With r2SCAN+rVV10, against HSE06's band edges, we obtain for interstitial H in Be₃Ge₂SiAs₆ (space group Fdd2) a donor ionization energy ΔE_D from the conduction band edge of 0.71 eV, an acceptor level above the VBM of 0.70 eV, a deepest defect level measured from the nearest band edge of 0.70 eV and a formation energy of interstitial H⁺ with the Fermi level at the valence band maximum of 1.46 eV.
Calculations on B₂AsP (space group I4̄2d) with r2SCAN+rVV10 yield a G of 155 GPa and a Young's modulus (Y) of 351 GPa.
With r2SCAN meta-GGA, we obtain for the (101) surface of IrTbSi (space group Pnma) a surface energy σ of 1.27 J m-2.
Calculations on Y2ZnF8 (space group P21/c) with r2SCAN meta-GGA yield a G of 40 GPa and a Young's modulus (Y) of 104 GPa.
Calculations on TiMgCu₂O₄ (space group Pmn2₁) with r2SCAN meta-GGA yield a volume of 11.9 A^3/atom.
With r2SCAN meta-GGA, we obtain for the (110) surface of In₁₄Cd₉GeS₃₂ (space group C2/m) a surface energy σ of 0.41 J m-2.
With r2SCAN+rVV10, we obtain for Ag2PbZnS4 (space group I-4) an enthalpy of formation of -0.35 eV/atom.
With r2SCAN meta-GGA, we obtain for Sn₆AlBiO₁₆ (space group Cm) a volume of 11.9 A^3/atom.
Calculations on tungsten ditelluride (WTe₂) (space group R3m) with r2SCAN+rVV10 yield a ρ of 9.34 g cm⁻³, a decomposition energy (negative if stable) of 37 meV atom⁻¹ and a cohesion energy of 4.51 eV/atom. In the lab, WTe2 (orthorhombic, Pmn21) shows a density of 9.49 g/cm³.
Calculations on the (001) surface of Ti₃ScC₃N (space group P4/nmm) with RPBE yield a RPBE-calculated hydrogen adsorption energy ΔE_H* of -0.26 eV.
Calculations on K₂SnCl₄·H₂O (space group Pnma) with r2SCAN+rVV10 yield a volume of 21.5 A^3/atom. As measured, it has a volume of 22.12 Å³/atom (100 K, diffraction).
Calculations on (COS)(PF5)7 (space group P3m1) with r2SCAN meta-GGA yield a r2SCAN high-frequency relative permittivity of 1.84.
With r2SCAN meta-GGA, we obtain for Ta₂Ba₂O₇ (space group Immm) a computed band gap of 2.70 eV.
Calculations on ordered K₀.₅Na₀.₅Ga₀.₅Al₀.₅F₃ (space group R3m) with r2SCAN meta-GGA yield a total magnetic moment per atom of 0.00 μB per atom.
With HSE06 hybrid DFT, we obtain for chalcopyrite CuGaS2 (space group I-42d) (carriers: holes) an assured hole density-of-states effective mass (HSE06, without SOC) of 0.84 m₀ and a smallest direct gap between the top valence band and the next lower band near the valence band maximum (HSE06, no spin-orbit coupling) of 0.04 eV.
Calculations on ordered Sn₀.₅Ge₀.₅Te (space group R3m) with r2SCAN meta-GGA yield an enthalpy of formation of -0.14 eV/atom.
With r2SCAN meta-GGA, we obtain for Hf₂ScTlS₆ (space group P3̄1m) a volume of 27.5 A^3/atom.
Calculations on Hf₂ThO₆ (space group C2/c) with HSE06 hybrid DFT yield an ε_∞ of 4.00, a lowest optical phonon frequency at Γ of 100 cm-1 and a wavenumber of the highest vibrational mode at the Brillouin zone center with TO–LO splitting of 787 cm-1.
With r2SCAN meta-GGA, we obtain for WGeSi (space group I4mm) a G of 183 GPa and a Young's modulus (Y) of 426 GPa.
With revTPSS, we obtain for Ni2Ge (space group P4/nmm) a ρ of 8.84 g cm⁻³ and a density of states at the Fermi level of 0.28 per eV per atom.
Calculations on ordered BeSiSb₀.₅As₁.₅ (space group Pmma) with r2SCAN meta-GGA yield a total magnetic moment per atom of 0.00 μB per atom.
Calculations on the (110) surface of ZrTi5O12 (space group Cm) (on: cation) with r2SCAN meta-GGA yield an adsorption energy of H₂O at a cation site of -1.32 eV, an adsorption energy of NH₃ at a cation site of -1.44 eV and a H₂O adsorption energy minus NH₃ adsorption energy on a metal/metalloid cation of 0.12 eV.
With HSE06 hybrid DFT, we obtain for CeTbSe3 (space group Fddd) (remark: 4f levels left out) a computed band gap of 2.40 eV.
With HSE06 hybrid DFT, we obtain for Re₃Mo₄Ta₃Li₄N₁₆ (space group Amm2) a computed smallest direct gap of 1.51 eV.